First-principles data

| compound | space group | case | expt. | theory | volume in the local-density approximation [Å³/atom] | formation energy in the local density approximation [eV per atom] |
|---|---|---|---|---|---|---|
| L21 Ni2TiIn | - | compare: mixture | formation enthalpy = -114 kJ/mol (298 K, direct reaction calorimetry) | LDA | 13.30 | -0.405 |
| ZrTi5N6 | C2/m, no. 12 | compare: mixture | - | LDA | 9.53 | -2.108 |